At the DFT-LDA level, ordered CuIn0.75Ga0.25O2 (P2/m) shows an electron effective mass of 0.44 m_e. At the PBE+SOC level, AgNbO3 (silver niobate) (Pm-3m) shows an electron effective mass of 0.39 m_e. According to LAK, AgFSSr (P4/nmm) has an electron effective mass of 0.41 m_e. According to optB88-vdW, a nanosheet of CuAlTe2 (copper aluminum ditelluride) (in-plane uniaxial ε = +3%, ⊥ shortest lattice translation) has an electron effective mass of 0.20 m_e. According to r²SCAN, Al5PAs2Sb2 (Cm) (+2.4% uniaxial strain along [001]) (remark: doubtful) has an electron effective mass of 0.36 m_e. At the r²SCAN level, rhombohedral BiFeO3 (R3c) (+0.75% biaxial strain in the (0001) plane) shows an electron effective mass of 4.13 m_e. According to DFT-LDA, ordered Ge1.5Si1.5N4 (R3) has an electron effective mass of 0.37 m_e. According to PBE+D3, Al2InN3 (Cm) has an electron effective mass of 0.22 m_e. According to PW91, wurtzite magnesium oxide has an electron effective mass of 0.35 m_e. According to GGA-PBE, ordered Pb2SnS2Te0.5Se0.5 (Amm2) ((001)-plane biaxial strain: +0.5%) has an electron effective mass of 0.45 m_e. According to DFT-LDA, Bi2O2Se (bismuth oxyselenide) (I4/mmm) (remark: doubtful: the gap is so narrow that the bands may be inverted) has an electron effective mass of 0.15 m_e. When it is measured, the electron mass is 0.37 m_e (along c). According to r²SCAN, scheelite strontium tungstate (I4_1/a) ((001)-plane biaxial strain: -3%) has an electron effective mass of 3.55 m_e. According to mBJ, Li2TeO3 (lithium tellurite) (Cc) ((100)-plane biaxial strain: +1%) has an electron effective mass of 1.26 m_e. According to GGA-PBEsol, O2PbSeZr (P4/mmm) (at a pressure of 6 GPa) has an electron effective mass of 0.12 m_e. At the GGA-PBEsol level, Sc3Ga2AlN6 (Cm) (+1.6% biaxial strain in the (100) plane, other dimensions held) shows an electron effective mass of 0.30 m_e. At the GGA-PBEsol level, α-PbO2-type germanium dioxide (Pbcn) shows an electron effective mass of 0.22 m_e. According to r²SCAN, a nanosheet of ordered W0.5Mo0.5Se1.5Te0.5 (uniaxially strained in-plane by +1.5%, normal to a shortest lattice vector, remaining dimensions unchanged) has an electron effective mass of 0.45 m_e. According to r²SCAN, GeSc2Se2Te2 (I-4m2) has an electron effective mass of 0.37 m_e. According to DFT-LDA, Al3GaIn2Sb6 (Cm) has an electron effective mass of 0.06 m_e. At the GGA-PBE level, Na3PO4 (trisodium phosphate) (I-42m) shows an electron effective mass of 0.50 m_e. At the r²SCAN level, CdCs2O6SSe (R3m) (at a pressure of 4.5 GPa) shows an electron effective mass of 0.71 m_e. According to GGA-PBEsol, Cd4SeTe5Zn2 (Pmm2) ((010)-plane biaxial strain: +2.4%) has an electron effective mass of 0.05 m_e. According to r²SCAN+rVV10, HfO6Sc2Sr (Imm2) has an electron effective mass of 1.39 m_e. According to PBEsol+D3(BJ), ordered In0.75Ga0.25P (R3m) has an electron effective mass of 0.09 m_e.